Calculated properties

Within r2SCAN meta-GGA, Ti6NiSr18Ge2O36 in #69 is found to have a mean atomic volume of 13.3 A^3/atom.
TiMgTeO6 in #102 was studied in r2SCAN+U, where its mean atomic volume equals 10.8 A^3/atom.
Within r2SCAN meta-GGA, MoRu3Si4 in R3 is found to have a mean atomic volume of 13.3 A^3/atom.
Al2SbTe in P4/mmm was studied in r2SCAN meta-GGA, where its mean atomic volume equals 24.1 A^3/atom.
Cu4Ga3AlSe8 in P-4 was studied in r2SCAN meta-GGA, where its mean atomic volume equals 21.8 A^3/atom.
Within r2SCAN meta-GGA, Ca4MgS5 in I4/m is found to have a mean atomic volume of 22.1 A^3/atom.
Within r2SCAN meta-GGA, Sc3LiO in #221 is found to have a mean atomic volume of 17.6 A^3/atom.
Within HSE06+D3, carbon dioxide phase I is found to have a mean atomic volume of 15.1 A^3/atom. Experimentally, it has a volume of 14.82 Å³/atom (150 K, diffraction).
SrBaGe in #62 was studied in r2SCAN meta-GGA, where its mean atomic volume equals 36.5 A^3/atom.
Within r2SCAN meta-GGA, CuPaC2 in #129 is found to have a mean atomic volume of 11.9 A^3/atom.
Th2Li2Si3 in #63 was studied in r2SCAN meta-GGA, where its mean atomic volume equals 19.8 A^3/atom.
BeFeGe in #107 was studied in DFT (PBEsol), where its mean atomic volume equals 10.4 A^3/atom.
Pd2BeS3 in #12 was studied in r2SCAN meta-GGA, where its mean atomic volume equals 18.6 A^3/atom.
Within r2SCAN meta-GGA, osmium ditelluride in #62 is found to have a mean atomic volume of 23.7 A^3/atom. In the lab, OsTe2 (Pa-3) shows a volume of 21.81 Å³/atom (diffraction).
Within optB86b-vdW, GaMgCsTe3 in #63 is found to have a mean atomic volume of 34.6 A^3/atom.
Within r2SCAN meta-GGA, cubic VSrO3 in #221 is found to have a mean atomic volume of 11.3 A^3/atom. In experiments on it, the volume is 11.32 Å³/atom (diffraction).
InNaTe2 in #122 was studied in r2SCAN+rVV10, where its mean atomic volume equals 37.2 A^3/atom. As measured, InNaTe2 (I4/mcm) has a volume of 31.53 Å³/atom (diffraction).
Within r2SCAN meta-GGA, nickel monosilicide in #59 is found to have a mean atomic volume of 11.3 A^3/atom. In the lab, NiSi (Pnma) shows a volume of 12.15 Å³/atom (diffraction).
WTa2TiSr2O12 in #143 was studied in HSE06 hybrid DFT, where its mean atomic volume equals 14.1 A^3/atom.
Within HSE06 hybrid DFT, AlGaTeO6 in #65 is found to have a mean atomic volume of 9.9 A^3/atom.
W2Cu4BiTlO12 in #19 was studied in r2SCAN+U, where its mean atomic volume equals 13.8 A^3/atom.
Within r2SCAN+rVV10, B3N3H2 in P21/m is found to have a mean atomic volume of 8.6 A^3/atom.
ZrCuTlTe3 in #63 was studied in r2SCAN meta-GGA, where its mean atomic volume equals 28.9 A^3/atom.
Within HSE06 hybrid DFT, HfAlGaZnN4 in #82 is found to have a mean atomic volume of 12.1 A^3/atom.
Within r2SCAN+rVV10, AlInNa2Ge4 in #9 is found to have a mean atomic volume of 22.3 A^3/atom.
Within r2SCAN+rVV10, palladium ditelluride in #164 is found to have a mean atomic volume of 24.5 A^3/atom. In experiments on it, the volume is 23.90 Å³/atom (113 K, diffraction).
Within r2SCAN meta-GGA, Pt4Pd8Zr3Sc in #139 is found to have a mean atomic volume of 16.0 A^3/atom.
dicopper oxide in #224 was studied in r2SCAN+rVV10, where its mean atomic volume equals 12.6 A^3/atom. Experiment gives it a volume of 12.96 Å³/atom (diffraction).
Ag8Ba3 in #187 was studied in r2SCAN+rVV10, where its mean atomic volume equals 27.3 A^3/atom.
Within r2SCAN+rVV10, Pm3S4 in #122 is found to have a mean atomic volume of 22.0 A^3/atom.
Mg7Ga3 in P63mc was studied in r2SCAN meta-GGA, where its mean atomic volume equals 21.0 A^3/atom.
Within r2SCAN+U+rVV10, V2OF9 in #2 is found to have a mean atomic volume of 12.7 A^3/atom.